First-principles data

At the LDA level, SiSn (P63mc) shows an average volume per atom of 27 Å^3/atom.
At the HSE06+D3(BJ) level, alpha-Bi2SeO5 (Aem2) shows an average volume per atom of 16 Å^3/atom. Experimentally, it has a volume of 15.91 Å³/atom (293 K, diffraction).
According to optB88-vdW, Nb5Mn (Cmmm) has an average volume per atom of 17 Å^3/atom.
According to PET-MAD-S 1.6 (machine-learned potential), CaCu2SiSe3Te (Amm2) (Cm order with 41% unlike pairs) has an average volume per atom of 24 Å^3/atom.
According to optB88-vdW, CuPbSeF (P4/nmm) has an average volume per atom of 19 Å^3/atom.
At the r²SCAN level, Ta3TiMn8Al4 (Pm-3m) (remark: doubtful) shows an average volume per atom of 14 Å^3/atom.
According to r²SCAN, La4O3 (I4/mmm) has an average volume per atom of 20 Å^3/atom.
According to r²SCAN, Y2C3N6 (R-3c) (+1.2% biaxial strain in the (0001) plane) has an average volume per atom of 17 Å^3/atom.
At the GGA-PBEsol level, V4N (Pm-3m) (-1% biaxial strain in the (110) plane) shows an average volume per atom of 12 Å^3/atom.
At the GGA-PBEsol level, NaBiTi2O6 (C2/m) shows an average volume per atom of 15 Å^3/atom.
At the GGA-PBEsol level, TiCoGe (P-62m) shows an average volume per atom of 13 Å^3/atom.
At the GGA-PBEsol level, TlLi2BiCl6 (R-3) (at 0.5 GPa) shows an average volume per atom of 27 Å^3/atom.
At the r2SCAN+rVV10 level, Sc6SnTe4S (C2/m) shows an average volume per atom of 24 Å^3/atom.
According to GGA-PBEsol, CdZn4Se3Te2 (Cm) (+0.8% biaxial strain in the (001) plane) has an average volume per atom of 26 Å^3/atom.
At the SevenNet-l3i5 (machine-learned potential) level, ZrHf4Co (P4/mmm) shows an average volume per atom of 20 Å^3/atom.
According to GGA-PBEsol, VCrRh10 (Imm2) has an average volume per atom of 13 Å^3/atom.
According to rev-vdW-DF2, As2O5 (P63/mmc) has an average volume per atom of 16 Å^3/atom. Measurements on As2O5 (P212121) find a volume of 12.07 Å³/atom (diffraction).
At the PET-MAD-S 1.6 (machine-learned potential) level, cubic K2SnCl6 (Fm-3m) (-0.75% uniaxial strain along [110]) shows an average volume per atom of 28 Å^3/atom. Measurements on unstrained K2SnCl6 (Fm-3m) find a volume of 27.45 Å³/atom (diffraction).
At the GGA-PBEsol level, Fe2NiB (I-4) shows an average volume per atom of 9 Å^3/atom.
According to GGA-PBEsol, Pt2Au3 (R-3m) (at 4 GPa) has an average volume per atom of 16 Å^3/atom.
At the HSE level, Sr2CaMgCl8 (Cmmm) shows an average volume per atom of 29 Å^3/atom.
According to HSE06+D3, La2SnI2 (R-3m) has an average volume per atom of 41 Å^3/atom.
At the r²SCAN level, SrPd2AsP3 (Imm2) (+0.8% biaxial strain in the (010) plane) shows an average volume per atom of 20 Å^3/atom.
According to GGA-PBEsol, Mg2OsGa3 (R-3m) has an average volume per atom of 16 Å^3/atom.
According to PET-OMAD-S (machine-learned potential), MgLa3O (Pm-3m) (at 0.5 GPa) has an average volume per atom of 26 Å^3/atom.
According to r²SCAN, Sc4BiS3 (I4/mmm) has an average volume per atom of 20 Å^3/atom.
At the PET-OMat-S (machine-learned potential) level, In2B2NAs3 (Amm2) (at 3 GPa) shows an average volume per atom of 17 Å^3/atom.
According to GGA-PBEsol, AlB2-type ZrB2 (P6/mmm) (-1% uniaxial strain along [1-100]) has an average volume per atom of 10 Å^3/atom. When unstrained ZrB2 (P6/mmm) is measured, the volume is 10.18 Å³/atom (diffraction).
According to r²SCAN, LaGa2Si2 (P-3m1) (remark: doubtful: two programs disagree under PBEsol) has an average volume per atom of 22 Å^3/atom.
At the PET-MAD-S 1.6 (machine-learned potential) level, Ta5Ga6 (Cmmm) shows an average volume per atom of 16 Å^3/atom.
According to r²SCAN, Sr2TaNbN2O4 (P4cc) has an average volume per atom of 13 Å^3/atom.
According to r²SCAN, MnRh (Pmma) (remark: not the ground state; doubtful) has an average volume per atom of 12 Å^3/atom. When MnRh (Pm-3m) is measured, the volume is 14.10 Å³/atom (diffraction).